First-principles data

compound & symmetry & case & experiment & functional & remark & result \\
\hline
cubic Si$_{4}$C$_{3}$Ge & P$\bar{4}$3m, no. 215 & - & - & r2SCAN meta-GGA & - & calculated electronic band gap 0.00 eV \\
monoclinic MoTa$_{5}$C$_{6}$ & C2/m, no. 12 & - & - & DFT (PBEsol) & - & unit-cell parameter a 5.427 Å; lattice parameter b 9.395 Å; lattice parameter c 5.414 Å; D$_{calc}$ 13.69 g/cm^3; mean distance to the closest neighbouring atom 2.205 Å; interaxial angle β in the conventional cell 109.5 degrees \\
tetragonal Pb$_{2}$SeTe & P4mm, no. 99 & - & PbSe0.5Te0.5 (alloy, Fm-3m): band gap 0.3 eV (300 K, optical gap) & HSE06@PBE & - & calculated E$_{g}$ (direct) 0.681 eV \\
rhombohedral AlGa$_{3}$O$_{6}$ & R3, no. 146 & -0.8% (0001) biaxial strain & - & PET-OMAD-S (machine-learned potential) & - & average volume per atom 9.3 Å3/atom \\
monoclinic Sn$_{2}$GeSi$_{3}$N$_{8}$ & C2, no. 5 & +1.6% (001) biaxial strain & - & DFT (PBE) & doubtful & m$_{h}$* (harmonic average over directions) 1.918 m₀ \\
monoclinic Al$_{2}$In$_{4}$P$_{3}$As$_{3}$ & Cm, no. 8 & - & - & PET-OMat-S (machine-learned potential) & - & average volume per atom 25.8 Å3/atom \\
pyrite-type CuS$_{2}$ & - & -1% uniaxial deformation along [111] & unstrained CuS2 (Pa-3): volume 16.17 Å³/atom (diffraction) & DFT (PBEsol) & - & average volume per atom 15.4 Å3/atom \\
TiPtCuAl3 & Amm2 & - & - & PBE+SOC & - & DOS within ~0.2 eV of E$_{F}$ 0.474 states/eV per atom \\
hexagonal PdTiGe & P$\bar{6}$2m, no. 189 & - & - & PW91 & - & DOS within ~0.2 eV of E$_{F}$ 0.502 states/eV per atom \\
tetragonal Ni$_{5}$PtFeMn & P4/mmm, no. 123 & - & - & MACE-MPA-0 (machine-learned potential) & without LO-TO splitting & highest optical phonon frequency at Γ 259 cm-1 \\
ZrSSe & - & 2D slab & - & rSCAN & doubtful & conduction band minimum below the vacuum level 5.18 eV \\
Mg2ZrTiO6 & P4/mmm & - & - & rigid-ion Morse (force field) & - & lowest optical-branch frequency at the BZ center (negative for an imaginary mode) -243.6 cm-1 \\